Computed values

VSn₃S₈ (space group P3̄m1) was studied in DFT-LDA, where its density of states within about 0.4 eV of the Fermi level equals 0.422 states/eV per atom, its spin polarisation near the Fermi level equals 49.65 % and its largest spin moment on one atom equals 1.205 μB. Within PET-OMat-S (machine-learned potential), the B2 TiRu (110) surface (10.8 Å slab) is found to have a surface energy of 2.5 J/m2. When Pd (fcc, Fm-3m) is measured, the vacancy formation energy is 1.85 eV. Within MEAM (force field), the neutral vacancy in fcc Pd (27-atom cell, μ_i = μ_i(pure element)) is found to have a defect formation energy of 1.5 eV. A (010) film of Fe2Co (about 8 Å thick ({110} on the underlying cubic axes)) was studied in r2SCAN meta-GGA, where its calculated band gap equals 0.0 eV. Within DFT (PBE), a neutral O vacancy (site 3 of 6) in Hf3ZrO8 (space group Amm2) (24-atom cell) is found to have a calculated widest gap near the Fermi level of 2.779 eV and a calculated gap between filled and empty levels of 1.135 eV. the GaAl₂As₃ (100) surface (space group I4̄m2) (8.0 Å slab) was studied in HSE06 hybrid DFT, where its calculated smallest direct gap equals 2.317 eV. Within PBE+D3(BJ), a 2D sheet of Bi₂InSbTe₆ (space group Pm) (2 layers thick) (remark: doubtful) is found to have an electron affinity of 5.0 eV. Within DFT (PBE), a 2D sheet of SnBiSbTe₄ (remark: doubtful) is found to have an electron affinity of 4.3 eV. the TaP (112̄0) surface (space group P6̄m2) (11.6 Å slab) was studied in MACE-MPA-0 (machine-learned potential), where its surface energy equals 2.0 J/m2. Substitutional Si on the Ge site in MnP-type PdGe (space group Pnma) (12.5% Si doping) was studied in DFT (PBE) (remark: doubtful: differences from other cells or methods may come from unequal k-meshes, smearings or other settings), where its density of states within about 0.4 eV of the Fermi level equals 0.306 states/eV per atom. AlAsS₂Se₂ (space group P4̄) was studied in r2SCAN+D3(BJ), where its calculated widest gap near the Fermi level equals 1.415 eV and its calculated gap between filled and empty levels equals 1.415 eV. In experiments on Mn2V2O7 (alpha, triclinic, P-1), the ordered moment is 5.19 μB (single crystal, for Mn, 4 K, single-crystal neutron diffraction refinement). beta-Mn₂V₂O₇ (space group C2/m) was studied in r2SCAN meta-GGA (remark: not the ground state), where its largest spin moment on one atom equals 3.974 μB. LiCuIn2F8 (space group C2/m) was studied in DFT (PBE) (remark: doubtful: it includes the strain energy of another functional's geometry), where its energy of mixing from CuInF4 and LiInF4 in the C2/m structure equals 10.83 meV/atom. Ti4C2TeSe3 (space group Amm2) was studied in rev-vdW-DF2, where its volume equals 20 Å³/atom. Within PBE+D4, a 2D sheet of Sb₂Se₃ (space group Pnma) (layer count 1) is found to have a cleavage energy of 0.5 J/m2. Experimentally, Sb (R-3m) has a volume of 30.14 Å³/atom (diffraction). rhombohedral Sb (space group R-3m) was studied in PET-OMAD-S (machine-learned potential), where its volume equals 30 Å³/atom. ScZnAlO4 (space group R3m) was studied in r2SCAN meta-GGA, where its bulk modulus equals 192 GPa. Within MACE-MPA-0+D3(BJ) (machine-learned potential), a neutral Al vacancy (site 1 of 3) in In2Al3As2Sb3 (space group Cm) (30-atom cell, from the pure elements) is found to have a defect formation energy of 1.7 eV. Substitutional Si on the As site in alpha-NaAsF₆ (1/4 substitution) was studied in DFT (PBEsol), where its lattice constant a equals 5.359 Å, its lattice constant c equals 14.11 Å, its mean distance from the doped site to its 6 nearest neighbours equals 1.700 Å and its change in volume per atom equals 1.564 %. Within r2SCAN meta-GGA, neutral interstitial Ti in benitoite (BaTiSi₃O₉) (28-atom cell, μ_i = μ_i(pure element)) is found to have a defect formation energy of 3.1 eV. Experiment gives GaN (P63mc) a formation enthalpy of -37.7 kcal/mol, or -0.817 eV/atom (N2 equilibrium pressure). Within DFT (PBEsol), zinc-blende GaN is found to have an energy of formation of -0.6 eV/atom. When TiSi2 (Fddd) is measured, the work function is 3.95 eV. Within DFT (PBE), the C54 TiSi₂ (010) surface (space group Fddd) (8.2 Å slab) is found to have a work function of 4.5 eV. Within r2SCAN meta-GGA, the (001) surface of CoFe (space group P2/c) (8.0 Å film) is found to have a net moment of 2.4 μB/atom. A 2D sheet of VOBr (space group Pmmn) (2 layers thick) was studied in PBE+D3(BJ), where its mean distance to the nearest neighbour equals 2.133 Å, its height between the outermost atoms equals 13.76 Å and its mean spacing of the layers equals 8.316 Å. the ordered Ge₀.₅Si₀.₅O₂ (100) surface (space group C2) (4.2 Å slab) was studied in DFT (PBE), where its mean distance to the nearest neighbour equals 1.661 Å, its distance between the film's outermost nuclei equals 2.462 Å and its shortest distance between two atoms equals 1.619 Å. Within HSE06@PBE, the NaSbO₂ (001) surface (space group C2/c) (8.7 Å slab) is found to have a calculated smallest direct gap of 3.045 eV. Within r2SCAN meta-GGA, a neutral Ta vacancy defect (site 1 of 4) in Ta₃CN₂ (space group Pmm2) (24-atom simulation cell) is found to have a mean outward shift of the defect site's first shell of neighbours of 0.160 Å and a largest shift of a host atom of 0.270 Å. Within DFT (PBEsol), the MgZr₂TiBi₂ (100) surface (space group Immm) (6.3 Å slab) is found to have a work function of 3.8 eV. In experiments on TiO2 (phase not stated), the electron affinity is 4.1 eV. Within PBEsol+U, the TiO₂ (001) surface (space group Pnma) (13.5 Å slab) is found to have an electron affinity of 3.1 eV. Within rSCAN, a (110) film of GaSb (about 13 Å thick) is found to have a calculated band gap of 0.6 eV. A 2D sheet of InGaSSe (space group R3m) (4 layers thick) was studied in PBE+D3, where its calculated smallest direct gap equals 0.836 eV. CsRbPtCl6 (space group F-43m) was studied in DFT (PBEsol), where its hole mass (harmonic mean over directions) equals 2.911 m_e, its shear modulus (Hill average) equals 7.17 GPa, its Young's modulus (Hill average) equals 18.05 GPa, its highest zone-centre vibration of the computed cell equals 335.8 cm⁻¹, its energy of mixing from Cs2PtCl6 and Rb2PtCl6 in the Fm-3m structure equals 2.350 meV/atom and its Poisson's ratio (Hill average) equals 0.258.